Calculated properties

r2SCAN run on tetragonal Ba₂Mg₅Si₃ [P4mm, no. 99] finished: formation energy = -0.33 eV atom⁻¹
PBEsol run on tetragonal BaPbIrGe₂ [I4mm, no. 107] finished: formation energy = -0.44 eV atom⁻¹
PET-MAD-S 1.6 (machine-learned potential) run on CsCl-type LaSb [Pm-3m, no. 221] finished: formation energy = -1.15 eV atom⁻¹ [observed: LaSb (Fm-3m): formation enthalpy = -261.1 kJ/mol (300 K, direct-reaction isoperibol calorimetry)]
HSE06 run on trigonal Ge₄Si₇C [P3m1, no. 156] finished: formation energy = 0.24 eV atom⁻¹